According to GFN1-xTB (tight binding), Sn7Si3 [R3m] has a lowest optical phonon frequency at Γ (imaginary shown as negative) of 24.73 cm-1.

According to PBEsol+DMFT, 1T-TiTe2 has a maximum dynamically screened moment of a d shell in the paramagnetic state of 0.127 μ_B, a largest instantaneous d-electron local moment of 1.545 μ_B and a quasiparticle mass renormalization of 1.149.

According to DFT-HSE06, ZrRh2Ga [Immm] has an average DOS within approximately ±0.4 eV of the Fermi level of 0.232 states/eV per atom.

At the SOGGA level, CdLa2N2 [I4/mmm] shows a volume of 19 Å³/atom.

According to HSEsol, Nb2CuGe [P4/mmm] has a volume of 15 Å³/atom.

At the DFT-HSE06 level, Sr4La2AlInO2 [I4/mmm] (keeping the Ca4La2AlInO2 lattice) (remark: without LO-TO splitting) shows a highest optical phonon frequency at Γ of 426 cm-1.

According to DFT (LDA), Cs2TlInTe2 [Pm] has an E_f of -0.6 eV/atom.

At the SevenNet-l3i5 (machine-learned potential) level, FeMnO3 [R-3] shows a volume of 11 Å³/atom.

At the HSEsol level, SnGeO4 [Cmmm] shows a calculated direct gap E_g,dir of 3.232 eV.

At the r2SCAN+SOC level, Cu3AsS4 [P-43m] (+3% biaxial strain parallel to (111), zero out-of-plane strain) shows an average DOS within approximately ±0.2 eV of the Fermi level of 0.376 states/eV per atom, an E(ε) − E(0) of 17.73 meV atom⁻¹ and a mean in-plane stress σ_∥ (positive = tensile) of 4.780 GPa.

According to DFT-HSE06, TiMoSi2C4 [P3m1] has a calculated E_gap of 0.0 eV.

According to EAM (force field), beta-NiAl (strained +4.5% in shear between [001] and [110]) has a lowest optical phonon frequency at Γ (imaginary shown as negative) of 297.9 cm-1.

At the DFT-HSE06 level, Co4Ni4AsP3 [I4mm] (at 2.5 GPa) shows a calculated E_gap of 0.0 eV.

At the r2SCAN+rVV10 level, Ti5VC6 [P-3m1] shows an average DOS within approximately ±0.4 eV of the Fermi level of 0.217 states/eV per atom.

According to DFT-r2SCAN, Re2S2TeSe [Imm2] has a ρ_calc of 8.751 g/cm³, a mean nearest-neighbour (NN) spacing of 2.454 Å, a lattice constant a of 6.933 Å, a unit-cell edge length b of 7.148 Å, a c of 9.849 Å and a mean Te–neighbor distance (3 nearest neighbors) of 2.790 Å.

According to rVV10, Tl2ICl [Amm2] (remark: doubtful) has an average electron effective mass of 0.42 m₀.

According to DFT-PBEsol, Na2ZrO3 [C2/c] has a volume of 15 Å³/atom.

At the DFT-PBEsol level, SrCa5Se6 [C2/m] (remark: doubtful) shows an average electron effective mass of 0.37 m₀.

As measured, RbLiS (P4/nmm) has a = 4.424, c = 7.255 Å (diffraction). According to DFT-HSE06, RbLiS [P4/nmm] has a lattice constant a of 4.409 Å, a c of 7.287 Å, a ρ_calc of 2.918 g/cm³ and a mean nearest-neighbour (NN) spacing of 2.798 Å.

At the DFT-r2SCAN level, PbC2N2S2 [C2/c] shows a static ε_r of 25.

At the DFT-r2SCAN level, Sn6STe5 [P-3m1] (ε_biax = -3% in the (10-10) plane) (remark: without LO-TO splitting) shows a highest optical phonon frequency at Γ of 191 cm-1.

At the MACE-MPA-0 (machine-learned potential) level, Pd2PtSn [P4/mmm] (ε_biax = -1.5% in the (001) plane) shows a volume of 16 Å³/atom.

At the DFT-r2SCAN level, SrPdAuSi2 [I-4m2] shows a lowest optical phonon frequency at Γ (imaginary shown as negative) of 66.71 cm-1.

According to MACE-MPA-0 (machine-learned potential), AgAu4Sn [F-43m] has a longitudinal wave velocity of the polycrystalline aggregate of 2.860 km/s, a transverse acoustic velocity v_T in polycrystalline form of 1.052 km/s and a Θ_D (elastic) of 129.8 K.

According to AM05, CsRb2KH4 [Cmmm] has an average electron effective mass of 0.50 m₀.

According to DFT-HSE06, HfNH [F-43m] has a volume of 10 Å³/atom.

At the MACE-MPA-0 (machine-learned potential) level, L10 CoPt [P4/mmm] ([110] axis strained by +2.4%, remaining dimensions unchanged) shows an E(ε) − E(0) of 8.142 meV atom⁻¹ and a tension-positive uniaxial stress of 7.845 GPa.

According to HSE06+BSE, ScGaAl2N4 [Cm] has an index of refraction at 589 nm (excitons included) of 2.339.

According to optB86b-vdW, HfAg [P21/m] (on the lattice of HfPd) has an average DOS within approximately ±0.2 eV of the Fermi level of 0.987 states/eV per atom and a Fermi velocity averaged over the Fermi surface of 2.664 10⁵ m/s.

At the DFT (LDA) level, NiRhAl2 [R3m] shows a volume of 13 Å³/atom.

At the DFT-r2SCAN level, BaMoO4 [I41/amd] (remark: doubtful) shows a reciprocal of the direction-averaged inverse hole effective mass of 2.738 m₀.

At the DFT-PBEsol level, Si5C [Imm2] shows an E_f of 0.1 eV/atom.